With SevenNet-l3i5 (machine-learned potential), we obtain for CaSnHf$_2$O$_6$ (space group #123) a C44 of 58.88 GPa, a Poisson's ratio (Voigt–Reuss–Hill average) of 0.291, a longitudinal sound velocity v$_l$ (polycrystalline) of 6.151 km/s, a transverse acoustic velocity v$_T$ in polycrystalline form of 3.340 km/s and a Debye temperature derived from elastic moduli of 460.1 K.

Calculations on WCrB$_8$ (space group #12) (+3.6% biaxial strain in the (001) plane) with DFT-PBE yield a maximum distance from B to its first-shell neighbors of 2.363 Å and an out-of-plane strain normal to (001) of -1.429 %.

Calculations on ZrNbN$_2$ (space group #187) (+1.5% uniaxial strain along [11-20]) with PET-OMat-S (machine-learned potential) yield a volume per atom of 11.5 Å3/atom.

With DFT-PBEsol, we obtain for ZrGeN$_2$ (space group #123) a C13 of 109.4 GPa, a C33 of 357.0 GPa, a C44 of 48.93 GPa, a Poisson's ratio (Voigt–Reuss–Hill average) of 0.316, a longitudinal sound velocity v$_l$ (polycrystalline) of 6.717 km/s and a transverse acoustic velocity v$_T$ in polycrystalline form of 3.482 km/s.

Calculations on AuAlSe2 (space group Pmn21) (-2.4% uniaxial strain along [100]) with PBE0@PBE (remark: doubtful: the step to a band edge, which was taken from another method's bands, may not hold here) yield a theoretical direct band gap of 1.545 eV.

Calculations on a sheet of Ti2S2SeTe with DFT-HSE06 (remark: doubtful: this k-mesh is coarse for a metal) yield an E$_{vac}$ − E$_F$ of 4.73 eV.

With DFT-PBEsol, we obtain for ordered In$_{0.25}$Al$_{0.75}$N (space group #156) (-1% biaxial strain in the (0001) plane) a lattice parameter a of 3.175 Å, a lattice parameter c of 21.04 Å, a density of 4.552 g/cm^3, an avg. NN distance r$_{NN}$ of 1.910 Å, a shortest center-to-vertex distance in the Al coordination polyhedron of 1.869 Å and a maximum distance from Al to its first-shell neighbors of 1.926 Å.

Calculations on Ta$_2$O$_5$ (space group #65) (+3% shear strain between [010] and [100]) with PET-OMat-S+D3(BJ) (machine-learned potential) yield a total energy per atom referenced to zero strain of 0.514 meV atom⁻¹ and a stress in shear of 0.378 GPa.

Calculations on zinc-blende InSb (space group F-43m) (+2.4% uniaxial strain along [111]) with rev-vdW-DF2 yield a volume per atom of 37.1 Å3/atom. When unstrained InSb (F-43m) is measured, the volume is 33.85 Å³/atom (diffraction).

Calculations on a freestanding sheet of ordered TlAl$_{0.5}$Ga$_{0.5}$SeTe with PBE+D3(BJ) (remark: doubtful) yield an electron affinity (EA) of 4.65 eV.

Calculations on KLaMg$_2$O$_4$ (space group #123) with PET-OMat-S (machine-learned potential) yield a volume per atom of 15.0 Å3/atom.

With DFT-PBE, we obtain for BAl$_3$N$_4$ (space group #156) an electron effective mass m* of 0.36 mₑ.